According to LDA, the copper gallium iodide CuGaI₄ (space group C2/m) has an atomic volume of 29.2 Å³/atom. In the lab, CuGaI4 (I-4) shows a volume of 35.91 Å³/atom (diffraction).

At the PBE level, the indium gallium arsenide InGa₂As₃ (space group Imm2) shows an atomic volume of 25.6 Å³/atom.

According to PBEsol, AuAlTe2 (space group P3m1) has an atomic volume of 30.2 Å³/atom.

At the PBEsol level, CdCrTe2 (space group R3m) shows an atomic volume of 31.2 Å³/atom.

At the PET-OMat-S (machine-learned potential) level, half-Heusler ZrNiSn (space group F-43m) shows an atomic volume of 19.3 Å³/atom. Experimentally, ZrNiSn (F-43m) has a volume of 18.91 Å³/atom (diffraction).

According to PET-OMat-S+D3(BJ) (machine-learned potential), CdHg2S3 (space group Cmc21) has an atomic volume of 25.7 Å³/atom.

At the SevenNet-l3i5 (machine-learned potential) level, MnFe2Co (space group P4mm) (remark: doubtful: it relaxed to a cell whose proportions differ from the given one's by over 8%) shows an atomic volume of 11.3 Å³/atom.

At the PET-OMat-S (machine-learned potential) level, the magnesium zinc oxide MgZnO₂ (space group P3m1) shows an atomic volume of 12.3 Å³/atom.

According to PBE+D3(BJ), NiTe2 (space group C2/m) has an atomic volume of 21.8 Å³/atom. In experiments on NiTe2 (P-3m1), the volume is 22.94 Å³/atom (diffraction).

According to PW91, Tl2BrCl (space group P4/mmm) has an atomic volume of 35.6 Å³/atom.

According to PBEsol, SmScIr4 (space group F-43m) has an atomic volume of 17.2 Å³/atom.

According to LDA, O12 Si3 Ti1 Zr2 (space group P2) has an atomic volume of 15.1 Å³/atom.

At the PBEsol level, wurtzite GaSb (space group P63mc) shows an atomic volume of 28.5 Å³/atom.

At the PET-MAD-S 1.6 (machine-learned potential) level, C6 Pb1 Si5 (space group Cm) shows an atomic volume of 11.5 Å³/atom.

According to PBEsol, the protactinium carbide PaC₂ (space group I4/mmm) has an atomic volume of 12.9 Å³/atom.

At the r2SCAN level, Cd12 S9 Se2 Te1 (space group P31m) shows an atomic volume of 26.7 Å³/atom.

At the PBE level, Al2 B1 Ga1 In4 Sb8 (space group Cm) shows an atomic volume of 31.6 Å³/atom.

At the r2SCAN level, As4 Bi1 P2 Pd8 Sb1 Sr4 (space group I4mm) shows an atomic volume of 20.6 Å³/atom.

At the PBEsol level, Ba1 C4 N4 S4 Sr1 (space group C2) shows an atomic volume of 19.8 Å³/atom.

At the PBEsol level, Ca3CoTiO6 (space group R-3c) shows an atomic volume of 11.7 Å³/atom.

According to PBEsol, the titanium niobium oxide TiNbO₄ (space group Pc) has an atomic volume of 11.1 Å³/atom.

According to PBEsol, Hf1 O4 Si1 (space group F4̄3m) has an atomic volume of 23.1 Å³/atom. As measured, Hf1 O4 Si1 (I41/amd) has a volume of 10.73 Å³/atom (diffraction).

According to PET-OMat-S (machine-learned potential), Br1 Ca2 I3 (space group C2/m) has an atomic volume of 40.7 Å³/atom.

According to PBEsol, the hafnium zirconium oxide HfZrO₄ (space group P2₁/m) has an atomic volume of 11.0 Å³/atom.

At the PBE level, Ge2 N2 O1 (space group Cmc2₁) shows an atomic volume of 14.3 Å³/atom. When it is measured, the volume is 13.68 Å³/atom (diffraction).

At the PET-OMat-S+D3(BJ) (machine-learned potential) level, MgZn3S2Se2 (space group Fmm2) shows an atomic volume of 21.7 Å³/atom.

At the r2SCAN level, Ge3 Si1 (space group Cm) shows an atomic volume of 23.0 Å³/atom.

At the MACE-MPA-0 (machine-learned potential) level, scheelite LaNbO₄ shows an atomic volume of 14.5 Å³/atom. In the lab, LaNbO4 (C2/c) shows a volume of 13.85 Å³/atom (diffraction).

At the MACE-MPA-0 (machine-learned potential) level, AuCuSn2 (space group Pnnm) shows an atomic volume of 21.7 Å³/atom.

According to r2SCAN, diamond (C) has an atomic volume of 5.6 Å³/atom. When C (Fd-3m) is measured, the volume is 5.67 Å³/atom (diffraction).

At the MACE-MPA-0+D3(BJ) (machine-learned potential) level, Ca2 H2 Li1 Na1 O8 Si2 (space group P1) shows an atomic volume of 11.3 Å³/atom.

At the PET-OMAD-S (machine-learned potential) level, AgAu intermetallic (space group P4/mmm) shows an atomic volume of 16.8 Å³/atom.